{"formula": "RuAuZnSn", "sg": "F-43m", "xc": "HSEsol", "remark": "doubtful: differences from other cells or methods may come from unequal k-meshes, smearings or other settings", "wavenumber of the lowest-lying optical phonon at the Brillouin zone centre (negative if imaginary) [cm^-1]": 87.91}
{"formula": "zinc-blende CdSe", "case": "-1.6% uniaxial strain along [111]", "xc": "WC", "calculated band gap [eV]": 0.37, "observed": "unstrained CdSe (sphalerite, F-43m): band gap = 1.7 eV (300 K, direct)"}
{"formula": "Cd5Cu", "sg": "P-3m1", "case": "on the lattice of Ag5Cu", "xc": "r2SCAN+SOC", "electronic density of states near the Fermi level (within about 0.2 eV) [states/eV per atom]": 0.253}
{"formula": "TiAs", "sg": "P-6m2", "xc": "MACE-MPA-0 (machine-learned potential)", "mean atomic volume [Å³/atom]": 17.3}
{"formula": "Sr2AlVO6", "sg": "Fm-3m", "xc": "hybrid DFT (HSE06)", "calculated band gap [eV]": 2.66}
{"formula": "KAlSeTe", "sg": "I2_12_12_1", "case": "+3.6% uniaxial strain along [010]", "xc": "DFT (LDA)", "calculated band gap [eV]": 2.20}
{"formula": "MgGeO3", "sg": "P21/m", "case": "+1.2% biaxial strain in the (001) plane", "xc": "rVV10", "mean atomic volume [Å³/atom]": 12.6, "observed": "unstrained MgGeO3 (C2/c): volume = 10.88 Å³/atom (293 K, diffraction)"}
{"formula": "ZrS2", "sg": "R-3m", "case": "at 0.5 GPa", "xc": "vdW-DF-C09", "mean atomic volume [Å³/atom]": 22.0}
{"formula": "Sr2Lu2AgAuS6", "sg": "Amm2", "xc": "DD-RSH-CAM", "calculated band gap [eV]": 3.14}
{"formula": "CaLaPdCu", "sg": "F-43m", "xc": "MACE-MPA-0 (machine-learned potential)", "wavenumber of the lowest-lying optical phonon at the Brillouin zone centre (negative if imaginary) [cm^-1]": 46.64}
{"formula": "Ga5AlSb6", "sg": "P31m", "xc": "PET-OMat-S+D3(BJ) (machine-learned potential)", "remark": "without LO-TO splitting", "ω_max(Γ) [cm^-1]": 307}
{"formula": "Zn3CdO2S2", "sg": "C2", "case": "+1% biaxial strain in the (001) plane", "xc": "DFT (r2SCAN)", "remark": "without LO-TO splitting", "ω_max(Γ) [cm^-1]": 465}
{"formula": "In2SbSe", "sg": "P4/mmm", "xc": "DFT (PBEsol)", "electronic density of states near the Fermi level (within about 0.2 eV) [states/eV per atom]": 0.329, "Voigt–Reuss–Hill shear modulus [GPa]": 27.93, "modulus of elasticity (Hill average) [GPa]": 72.41, "elastic stiffness c11 [GPa]": 86.45, "elastic stiffness c12 [GPa]": 61.14, "elastic stiffness c13 [GPa]": 26.97}
{"formula": "BSi2P", "sg": "I-42d", "case": "at 6 GPa", "xc": "hybrid DFT (HSE06)", "remark": "without LO-TO splitting", "ω_max(Γ) [cm^-1]": 822}
{"formula": "FeRh3Al2", "sg": "P4/mmm", "case": "-3% uniaxial strain along [100]", "xc": "hybrid DFT (HSE06)", "total magnetic moment per atom [μB per atom]": 0.76}
{"formula": "TiMoInC", "sg": "P-6m2", "xc": "DFT (PBEsol)", "electronic density of states near the Fermi level (within about 0.2 eV) [states/eV per atom]": 0.486, "Voigt–Reuss–Hill shear modulus [GPa]": 105.9, "modulus of elasticity (Hill average) [GPa]": 262.1, "elastic stiffness c11 [GPa]": 315.6, "elastic stiffness c12 [GPa]": 88.73, "elastic stiffness c13 [GPa]": 100.2}
{"formula": "InSnSb", "sg": "P3m1", "case": "-1.5% uniaxial strain along [0001]", "xc": "LAK", "calculated band gap [eV]": 0.00}
{"formula": "Hf2Ta2CN3", "sg": "Pmmm", "xc": "DFT (PBEsol)", "Debye characteristic temperature from elastic data [K]": 520.7}
{"formula": "LaCoH6", "sg": "R-3m", "case": "-1% biaxial strain in the (0001) plane", "xc": "DFT (r2SCAN)", "remark": "without LO-TO splitting", "ω_max(Γ) [cm^-1]": 1984}
{"formula": "In3NAsSb", "sg": "P3m1", "case": "-0.5% uniaxial strain along [1-100]", "xc": "TM", "electronic density of states near the Fermi level (within about 0.2 eV) [states/eV per atom]": 0.173}
{"formula": "PbSi7C2Ge6", "sg": "Imm2", "xc": "DFT (LDA)", "mean atomic volume [Å³/atom]": 18.1}
{"formula": "Ba2SrO3", "sg": "Immm", "xc": "SevenNet-0 (machine-learned potential)", "E_form [eV per atom]": -2.61}
{"formula": "InSiTe2S", "sg": "C2", "xc": "BEEF-vdW", "calculated band gap [eV]": 0.62}
{"formula": "CdBeSSe", "sg": "Pmn2_1", "case": "+2.4% biaxial strain in the (001) plane, other dimensions held", "xc": "DFT (PBEsol)", "remark": "without LO-TO splitting", "ω_max(Γ) [cm^-1]": 533}
{"formula": "BeZnS2", "sg": "P-4m2", "xc": "DFT (r2SCAN)", "me* [m_e]": 0.41}
{"formula": "MgGa2", "sg": "R32", "xc": "DFT (PBEsol)", "electronic density of states near the Fermi level (within about 0.2 eV) [states/eV per atom]": 0.340, "directionally averaged bare plasma frequency [eV]": 9.251, "Drude plasma energy ħω_p along the c axis [eV]": 9.530, "direction-averaged ρλ [10⁻¹⁶ Ω m²]": 7.399, "ρ × λ parallel to the c axis [10⁻¹⁶ Ω m²]": 6.877}
{"formula": "ZrO2", "sg": "Pca21", "case": "-1% biaxial strain in the (010) plane", "xc": "DFT (r2SCAN)", "mean atomic volume [Å³/atom]": 11.2, "observed": "unstrained ZrO2 (Pca21): volume = 11.28 Å³/atom (diffraction)"}
{"formula": "LaGaSi2", "sg": "P-3m1", "case": "on the lattice of LaAlSi2", "xc": "DFT (PBEsol)", "remark": "without LO-TO splitting", "ω_max(Γ) [cm^-1]": 359}
{"formula": "InSnP", "sg": "F-43m", "xc": "hybrid DFT (HSE06)", "remark": "doubtful", "wavenumber of the lowest-lying optical phonon at the Brillouin zone centre (negative if imaginary) [cm^-1]": -77.32}
{"formula": "MgPb3SnSe5", "sg": "R3m", "xc": "rev-vdW-DF2", "remark": "doubtful: the gap is so narrow that the bands may be crossed or inverted", "calculated band gap [eV]": 0.13}
{"formula": "RuCu3", "sg": "I4/mmm", "xc": "DFT (PBEsol)", "Debye characteristic temperature from elastic data [K]": 384.1}
{"formula": "Rb2YScSe4", "sg": "P2/m", "case": "+1.2% uniaxial strain along [001]", "xc": "DFT (r2SCAN)", "largest Sc–ligand distance in the first coordination shell [Å]": 2.782, "mean strain normal to the load axis [%]": -0.272}